DFT results

formula & symmetry & system & method & theoretical band gap [eV] & measured \\
\hline
beta-Ga2O3 & - & +3% (010) biaxial strain & mBEEF & 2.52 & unstrained Ga2O3 (monoclinic beta, C2/m): band gap 4.56 eV (ceramic, UV-vis absorption) \\
TaAlCu4 & F-43m & - & HISS & 0.00 & - \\
ordered Mg0.5Cd0.5S0.75Te0.25 & R3m, No. 160 & - & DFT (LDA) & 0.32 & - \\
GaOPS3 & P1, No. 1 & -2.4% axial strain in the [001] direction & hybrid DFT (HSE06) & 4.10 & - \\